Simulation summary

Formula	Space group	Method	Result	lab value
monoclinic TiOF (titanium(III) oxyfluoride)	P2$_1$/c	r2SCAN+U	largest atomic moment 0.70 μB; magnetisation 0.00 T; lead of parallel spins over the best other order -10 meV per magnetic atom	-
tetragonal EuZnAsF	P4/nmm	r2SCAN+U, with Eu²⁺ and U = 5 eV	position of the lowest empty 4f level by r2SCAN+U 9.9 eV; position of the highest filled 4f level by r2SCAN+U -0.8 eV	-
monoclinic Cs$_5$IBr$_4$	C2/m	HSE06	calculated least direct gap 5.41 eV	-
orthorhombic NaSbS$_2$ (sodium antimony disulfide)	Pna2$_1$	HSE06+D3	magnetic moment 0.00 μB/atom	-
monoclinic Cu$_2$MnO$_4$	P2$_1$/c	r2SCAN	largest atomic moment 2.47 μB; magnetisation 0.17 T; lead of parallel spins over the best other order 9 meV per magnetic atom	-
tetragonal Tl$_5$Te$_2$Br	I4/mcm	r2SCAN+rVV10	density 8.59 g/cm³; energy above competing phases -23 meV/atom; cohesive energy 2.79 eV/atom	-
trigonal BaAg$_2$S$_2$	P$\bar{3}$m1	r2SCAN+rVV10	density 5.86 g/cm³; energy above competing phases 10 meV/atom; cohesive energy 4.00 eV/atom	-
orthorhombic FeTcO$_3$	Pna2$_1$	r2SCAN+U	formation energy -1.62 eV/atom	-
tetragonal AlAsO$_4$ (aluminum arsenate)	I$\bar{4}$	r2SCAN	volume 16.3 Å³/atom	AlAsO4 (P3121): volume = 13.61 Å³/atom (173 K, diffraction)
hexagonal Li$_3$Bi (lithium bismuthide)	P6$_3$/mmc	HSE06	calculated band gap 0.84 eV	Li3Bi (Fm-3m): band gap = 0.7 eV (thermal gap)
rhombohedral TbAlS$_3$	R3m	r2SCAN+rVV10	volume 23.2 Å³/atom	-
2H-silver ferrite	-	r2SCAN	volume 12.4 Å³/atom	AgFeO2 (R-3m): volume = 12.39 Å³/atom (diffraction)